Simulation summary

Compound	Symmetry	Case	Theory	Remark	Result	measured
ZnSiN2	R3m	+0.5% biaxial strain in the (0001) plane	PBE	-	theoretical Eg^dir 0.541 eV	-
TiPt7Si5Ge3	Pm	-	PET-OMat-S (machine-learned potential)	-	atomic volume 16.0 Å³/atom	-
Pt	-	-	optB86b-vdW	-	atomic volume 15.4 Å³/atom	volume 15.08 Å³/atom (diffraction)
tetragonal HfSi5N8	I-4	-	GFN1-xTB (tight binding)	doubtful	directionally averaged hole effective mass (harmonic mean) 3.435 m_e	-
trigonal InGa3Se2S2	P3m1	at 6 GPa	PBE+D3(BJ)	-	wavenumber of the lowest-lying optical phonon at the Brillouin zone centre (negative if imaginary) 35.77 1/cm	-
tetragonal RuO2	P4_2/mnm	-1.2% biaxial strain in the (001) plane	PBE	-	electronic density of states near the Fermi level (within about 0.2 eV) 0.535 states/eV per atom	-
NbPtSe4	P2/m	-	PBE+D3(BJ)	-	average nearest-neighbor distance at the 3-coordinate Se site 2.574 Å	-
trigonal InGa3As2Sb2	P3m1	+1.6% biaxial strain in the (0001) plane	PET-MAD-S 1.6 (machine-learned potential)	without LO-TO splitting	highest optical phonon frequency at Γ 249 1/cm	-
TiO2-II	Pbcn	-	PBEsol	doubtful	theoretical electronic band gap 2.66 eV	TiO2 (Pbcn): band gap 3.18 eV (powder, nanostructure, valence-loss EELS and UV-VIS diffuse reflectance)
GaSe	-	2D sheet	HSE06	-	ionization potential (IP) 5.96 eV	-
orthorhombic AlB3N4	Imm2	at 1.5 GPa	GFN1-xTB (tight binding)	doubtful: it relaxed to a cell whose proportions differ from the given one's by over 8%	theoretical Eg^dir 1.301 eV	-
WMoS3Se	P3m1	+4.5% shear strain between [1-100] and [11-20]	GFN1-xTB (tight binding)	-	strain energy 7.635 meV atom⁻¹; shear stress τ 3.059 GPa	-
cuprite Cu2O	-	+3% uniaxial strain along [111]	PBE	-	wavenumber of the lowest-lying optical phonon at the Brillouin zone centre (negative if imaginary) 62.06 1/cm	-
BiSbSe3	-	2D sheet	HSE06@PBE	doubtful	ionization potential (IP) 6.00 eV	-
monoclinic PtCoNi2Ge2Si2	Pm	-1.5% biaxial strain in the (010) plane, other dimensions held	PBEsol	-	electronic density of states near the Fermi level (within about 0.2 eV) 0.287 states/eV per atom; strain energy 8.049 meV atom⁻¹; direction-averaged in-plane stress σip (positive for tension) -6.321 GPa	-
rhombohedral PbFe2TiO6	R3	-	SevenNet-l3i5 (machine-learned potential)	-	atomic volume 12.0 Å³/atom	-